Crystal  Symmetry  Case  Functional  Work function Φ [eV]  lab value
(11$\bar{2}$0) C$_7$Si surface  P3m1, #156  5.3 Å slab  DFT (PBE)  4.50  -
ZrHfSe$_3$Te  P2$_1$/m, #11  two-dimensional crystal, N = 2 layers  PBE+D3(BJ)  5.04  -
(001) Sn$_4$Pt surface  Ccce, #68  13.1 Å slab  DFT (PBE)  4.20  Sn4Pt (orthorhombic Sn4Pt, Ccce): work function = 4.7 eV (film, (010) face, photoemission secondary electron cut-off)
Bi$_2$Au  -  (111) slab, ≈8 Å thick, Bi → Sb substitution at the outermost Bi sites  RPBE  4.23  -
(100) NbTiGeSi$_3$ surface  C2, #5  8.4 Å slab  DFT (PBEsol)  4.36  -
GaTlTeS  R3m, #160  two-dimensional crystal, 1L  PBE+D3(BJ)  4.54  -
Nb2C  -  (10-10) film, about 8 Å thick, with Mo for the outermost Nb  DFT (PBE)  3.79  -
Ni2Cu3  C2/m  (001) surface, 7.9 Å film  DFT (PBEsol)  4.58  -
rock-salt LaS  Fm-3m  (001) surface, 14.5 Å film  DFT (PBEsol)  2.28  LaS (phase not stated): work function = 3.73 eV (1500 K, thermionic emission)
(001) Nb$_5$CN$_4$ surface  I4/m, #87  6.6 Å slab  r2SCAN meta-GGA  3.13  -
FeB-type TiSi  Pnma  (001) surface, 9.9 Å film  DFT-LDA  4.29  -
(11$\bar{2}$0) PdFe surface  R$\bar{3}$m, #166  5.3 Å slab  DFT (PBEsol)  4.52  -
(10$\bar{1}$0) PdTe$_2$ surface  P$\bar{3}$m1, #164  17.5 Å slab  DFT (PBE)  4.71  -
WNbSe$_4$  C2/m, #12  two-dimensional crystal, N = 2 layers  r²SCAN+D3(BJ)  5.53  -
(100) MoTiC surface  I$\bar{4}$m2, #119  4.2 Å slab  DFT-LDA  4.27  -
Ti3CN2  Immm  (001) surface, 4.5 Å film  DFT (PBE)  3.12  -